First-principles data

RPBE gives Li2RhAl (F-43m, #216) a lattice constant a of 6.057 Å. Experiment gives Li2RhAl (F-43m) a = 6.011 Å (diffraction). r2SCAN on r2SCAN+rVV10 geometries predicts that an unsupported (101) nanosheet comprising 8 cationic layers of orthorhombic Pca21-ZrO2 (P ∥ c, 3 × (O → 2 F) per face, 37 Å² cell) (remark: not checked against measurements; it may have no barrier to the lower form; only metastable) has a vacuum level at the polarization's positive face minus that at its negative face of -1.05 eV. ωB97M-V//PBE0-D3(BJ) gives the gas-phase reaction Hf(OMe)4 → HfH(OMe)3 + HCHO (remark: not checked against measurements; the saddle lies below the separated products) an activation enthalpy at 298 K (one step) of 225.1 kJ/mol, a Gibbs energy of activation at 298 K and 1 bar (one step) of 222 kJ/mol, a Gibbs energy of activation at 500 K and 1 bar (one step) of 218 kJ/mol and a Gibbs energy of activation at 700 K and 1 bar (one step) of 213 kJ/mol. DFT (r2SCAN) predicts that a F_i center in zinc blende ZnS (most stable configuration on the diffusion path) (remark: not checked against measurements) has a relaxation volume (charge -1, Fermi level at the valence band top) of 7.0 Å³ and a relaxation volume (charge -1, Fermi level at the conduction band bottom) of -2.4 Å³. HSE06+D3(BJ)//r2SCAN+rVV10 predicts that monolayer MoTe2 with an adsorbed Cu_4 cluster (lowest-energy geometry found, no chemical reaction with the support) (remark: the same calculation in r2SCAN+rVV10 missed its lab check) has a binding energy per atom against isolated adatoms (positive if bound) of 0.47 eV, a binding energy per atom against free atoms (positive if bound) of 2.09 eV and an energy to split into adsorbed clusters of 2 and 2 atoms of 1.23 eV. hybrid DFT (HSE06) gives La-for-Al substitution in the W(110)/a-Al2O3/W(110) stack (excess O: 6.2 nm⁻²) (in a-Al2O3, 9.5 Å from the outermost atomic plane of the electrode at interface 1, coordinated by 5 O, 8.8×10¹³ cm⁻²) (remark: one site in one model; unstable Bader basins) a number of Bader electrons that the electrode gains from the defect of 0.01 and a Bader charge of the La atom of 2.20 e. DFT (r2SCAN) predicts that cleavage on the (100) plane of MgO (Fm-3m) (cut between atomic planes 2.10 Å apart, with Mg and O outermost on both sides) has a rigid separation energy (at a rigid opening of 0.15 Å) of 0.129 J/m², a rigid separation energy (at a rigid opening of 0.3 Å) of 0.396 J/m², a rigid separation energy (at a rigid opening of 0.38 Å) of 0.554 J/m², a rigid separation energy (at a rigid opening of 0.45 Å) of 0.691 J/m², a rigid separation energy (at a rigid opening of 0.6 Å) of 0.971 J/m² and a rigid separation energy (at a rigid opening of 0.8 Å) of 1.287 J/m². optB86b-vdW predicts that monolayer GaSe-type AlS on a polar monolayer of CuInP2S6 (√3×√3 on 1×1 cells, rotated by 30°, the polar layer strained to fit, the polar layer's dipole towards GaSe-type AlS, which lies on its side with the Cu) (remark: not checked against measurements) has a valence band maximum relative to the vacuum above of -5.995 eV and a conduction band minimum relative to the vacuum above of -4.363 eV. r2SCAN+rVV10 gives wurtzite AlN with 4.17% Mg and 4.17% Sn on the cation sublattice (cell and ions relaxed to zero stress, single Al44Mg2Sn2N48 SQS cell) a static permittivity perpendicular to c (at fixed strain) of 7.94 and a static permittivity along c (at fixed strain) of 9.41. CCSD(T)//ωB97X-D3(BJ) predicts that the gas-phase ion-pair formation e⁻ + ZnEt(OH) → Zn(OH)⁻ + C2H5⁺ + e⁻ (remark: not checked against measurements) has a thermochemical threshold energy at 0 K of 9.64 eV. PBE0-D3(BJ) on r2SCAN+rVV10 geometries gives one He atom in normal-density amorphous SiO2 generated by bond switching (at the bottleneck of one simulation cell, within a ring of 11 Si and 11 O, centered 2.53 Å from the nearest atom of the unperturbed glass, shortest contact He···O 2.57 Å) (remark: the same calculation in r2SCAN+rVV10 missed its lab check on average over such films; the glass is a bond-switching model) a barrier to permeation (highest point of the easiest path through the glass, relative to the free gas) of 0.02 eV and a barrier to diffusion (highest point of the easiest path through the glass, relative to the lowest site) of 0.07 eV. ωB97M-V/SMD//B3LYP-D4 with 12 explicit outer waters gives the binding of C2H7NO to [Bi(H2O)8]³⁺ in water to give [Bi(C2H8NO)(OH)(H2O)5]³⁺ and 2 H2O (ligand, in any protonation state: ethanolamine) (remark: this method missed its lab check; the method's mean absolute error on like measurements is 1.8 log units) a log10 of the binding constant at 25 °C of 5.1 and a standard Gibbs energy of reaction at 25 °C of -29.2 kJ/mol. hybrid DFT (HSE06) gives V_O in a TiN(001)/a-Ta2O5/TiN(001) stack (in a-Ta2O5, 5.1 Å from the outermost atomic plane of the electrode at interface 1, coordinated by 3 Ta, 8.6×10¹³ cm⁻²) (remark: one site in one model; includes a wider rearrangement of the stack; not checked against measurements) a formation energy at the electrode's Fermi level (against O2 molecules) of 5.39 eV, a scavenging energy to move this site's O into the electrode (negative if favourable) (on an inner site of the electrode's N, which is pushed towards the interface or into it) of 6.27 eV, a scavenging energy to move this site's O into the electrode (negative if favourable) (in a vacancy of N that the electrode already has) of 1.22 eV and an energy to move this site's O to the nearer interface (negative if favourable) of 2.10 eV. r2SCAN+rVV10//rev-vdW-DF2 gives the decomposition of the ZnF adsorbate to Zn and F adatoms on iridium (111) (remark: the same calculation in rev-vdW-DF2 missed its lab check) an activation barrier from the adsorbed reactant of 0.88 eV. ωB97M(2)//PBE0-D3(BJ) gives the gas-phase reaction W(OEt)6 → W(OH)(OEt)5 + C2H4 (remark: not checked against measurements) an activation enthalpy at 298 K (one step) of 251.3 kJ/mol. ωB97M-V//ωB97X-D3(BJ) gives gaseous FeBr(CO)⁺ (cation of: bromo(carbonyl)iron) a ground-state spin multiplicity of 5. transition-state theory on optB88-vdW//r2SCAN+rVV10 predicts that the reaction MoCl5 → MoCl4* + Cl* at a full inhibitor layer of (dimethylamino)trimethylsilane (bound by SiMe3(NMe2) → SiC5H14N* + ½ H2; 2.0 per nm²) on clean (110) surface of molybdenum (lateral cell area 1.54 nm², under 10 Pa of gas) (remark: not checked against measurements; from a constrained structure, not a true saddle; the inhibitors move aside, over an unknown barrier; with estimated vibrations) has a log10 of the reverse rate constant in s⁻¹ (400 °C) of 10.5 and a log10 of the reaction probability per collision (400 °C) of 0.0. r2SCAN + T-matrix gives an I_P center in indium phosphide (defect charge of +2) (remark: not checked against measurements; the defect's scattering is probably a little low; a weak resonance can come from the cell's size) a resonant phonon-scattering frequency of 3.1 THz. ωB97M-V//r2SCAN+rVV10 with a CCSD(T) cluster correction predicts that the etch step (*N)2SiF2 + H2(g) → (*N)SiHF2 + *NH (H2 breaking the Si-N back bond; once the site has reacted with 1 HF; the site also has a dative bond to *NH2) on β-Si3N4(0001) with 6.0 NH2 and 6.0 NH per nm² (1.50 nm² cell) (remark: r2SCAN+rVV10 missed its lab check on barriers) has an activation barrier (from the adsorbed state) of 1.91 eV and a transition-state energy (relative to the separated reactants) of 1.81 eV. optB86b-vdW gives a bilayer of α-In2Se3 (fourfold side up) on α-In2Se3 (fourfold side down) in AbBcA BaCcB stacking (at -1% biaxial strain, sites lettered from the bottom, anions in capitals) (remark: not checked against measurements; a layer's own planes slip at some shifts, so it may keep its form only by symmetry) an electrostatic potential step (vacuum above minus below) of 29.4 mV, an interlayer shear mode of rigid layers of 12.7 cm-1, an interlayer breathing mode of rigid layers of 21.9 cm-1 and a mean electrostatic potential at the upper layer's atoms minus the lower's of 29.7 mV. optB88-vdW//r2SCAN+rVV10 gives the reaction [C2H3O2]* + Mo(MeCp)(CO)2(NO) → [C2H3O2]Mo(MeCp)(CO)(NO)* + CO (Mo(MeCp)(CO)2(NO) = dicarbonyl(methylcyclopentadienyl)(nitrosyl)molybdenum) at a full inhibitor layer of acetic acid (bound by AcOH → C2H3O2* + ½ H2; 7.4 per nm²) on clean (110) surface of tungsten (surface cell area 1.48 nm²) (remark: not checked against measurements) a reaction energy (from the separated reactants to the adsorbed products) of 0.69 eV and a reaction energy (from the separated reactants to the separated products) of 0.71 eV. ωB97M-V without VV10//ωB97X-D3(BJ) gives gaseous NbI4 (name: niobium tetraiodide) (remark: not checked against measurements) a mean static electronic polarizability of 28.7 Å³. r2SCAN-D4//ωB97X-D3(BJ) predicts that gaseous GeH2(NCMe) (name: (acetonitrile)dihydridogermanium) (remark: not checked against measurements) has a vertical ionization energy of 7.65 eV, an adiabatic ionization energy of 7.00 eV, an adiabatic electron affinity (the anion is in loosely held pieces) of 0.97 eV and an anion vertical detachment energy (the anion is in loosely held pieces) of 1.78 eV. PBEsol on r2SCAN+rVV10 geometries predicts that free-standing Al2O3(001) (θ parent phase, C2/m, thickness of 6 cation layers) (Miller indices referred to a 11.8 × 2.9 × 5.6 Å cell, 2×1 surface cell, 1 H2O adsorbed per 34 Å² cell on each surface) (remark: not checked against measurements) has an energy relative to the bulk α (corundum, R-3c) phase and free H2O at 0 K of 217.8 meV per cation and an energy of the crystal that it was cut from relative to the bulk α (corundum, R-3c) phase of 94.7 meV per cation.